DFT results

thallium bismuth sulfide (space group P63/mmc, No. 194) by DFT-r2SCAN => theoretical density 7.27 g/cm3, energy above the convex hull of competing phases -18 meV atom⁻¹, E_coh 3.06 eV/atom
(COS)(PF5)7 (space group P3m1, No. 156) by r²SCAN+rVV10 => STH binding energy 0.45 eV, position of the hole polaron level relative to the valence band edge 1.09 eV
MgBeSi2C3 (space group P63/mmc, No. 194) by DFT-r2SCAN => cell volume per atom 9.7 Å³ per atom
CsSc4As2Te3 (space group P-6m2, No. 187) by r²SCAN+rVV10 => E_form -1.51 eV/atom
Ac2SiCl2 (space group P-3m1, No. 164) by DFT-HSE06 => calculated band-gap energy 1.01 eV
Li4TeO5 (space group P-1, No. 2) by DFT-HSE06 => net magnetization 0.00 μB/atom
Cs2ZrSnTe4 (space group P2/c, No. 13), (011)-oriented surface by r²SCAN+rVV10 => surface energy per unit area 0.31 J/m²
Pd2CuSb (space group Fm-3m), (221) surface by DFT-r2SCAN => surface energy per unit area 1.00 J/m²
Hg3(BF4)AsTe (space group P3m1, No. 156) by G0W0@r²SCAN (with r²SCAN's spin-orbit coupling added) => calculated minimum direct band gap (G0W0+SOC) 3.76 eV, lowest direct bandgap relative to the fundamental bandgap (one-shot GW with spin-orbit interaction) 0.24 eV
GaAlO3 (space group R3c, No. 161) by DD-RSH-CAM with spin-orbit coupling => calculated band-gap energy 7.49 eV [expt.: GaAlO3 (alloy, R-3c): band gap 6.45 eV (film, XPS energy-loss onset)]
Bi2Te2S (space group R-3m, No. 166) by HSE06+D3 => calculated band-gap energy 0.44 eV [expt.: band gap 0.22 eV (polycrystal, from the Seebeck coefficient against temperature)]
NiAu2Tl3Bi3 (space group P-62m, No. 189) by DFT-PBEsol => cell volume per atom 23.9 Å³ per atom
Mg3Ga10Sn3P16 (space group P-43n, No. 218) by DFT-HSE06 => calculated minimum direct band gap 2.17 eV, calculated Eg (with SOC) 2.14 eV
YBC (space group Cmcm, No. 63) by DFT-PBEsol => E_form -0.48 eV/atom
Sr3In2Ge3O12 (space group Ia-3d, No. 230), (211)-oriented surface by r²SCAN+rVV10 (remark: may be polar) => surface energy per unit area 1.85 J/m²
Ac3AlSe6 (space group Cmc21, No. 36) by DD-r²SCANH with spin-orbit coupling => bandgap difference (lowest direct − fundamental, DD-r2SCANH) 0.00 eV